At the r²SCAN level, rhombohedral In$_{6}$MoO$_{12}$ (R-3) shows an average volume per atom of 12.3 Å3/atom.

At the r2SCAN+rVV10 level, cubic Sr$_{2}$PH (Fm-3m) shows an average volume per atom of 22.9 Å3/atom.

According to r²SCAN, tetragonal MoBeSi (P4/nmm) has an average volume per atom of 12.2 Å3/atom.

At the PBE level, tetragonal SrPt$_{3}$Sb (P4mm) shows an average volume per atom of 21.7 Å3/atom.

At the r2SCAN+rVV10 level, tetragonal Ta$_{3}$Te$_{2}$ (I4/mmm) shows an average volume per atom of 22.3 Å3/atom.

At the r2SCAN+rVV10 level, monoclinic Li$_{2}$SeCl$_{6}$ (C2) shows an average volume per atom of 21.9 Å3/atom.

According to r2SCAN+rVV10, spinel CdIn$_{2}$Se$_{4}$ (Fd-3m) has an average volume per atom of 26.4 Å3/atom.

In the lab, Ba2CdAs2 (Cmc21) shows a volume of 32.18 Å³/atom (150 K, diffraction). According to r²SCAN, Ba2CdAs2 (Cmc21) has an average volume per atom of 32.9 Å3/atom.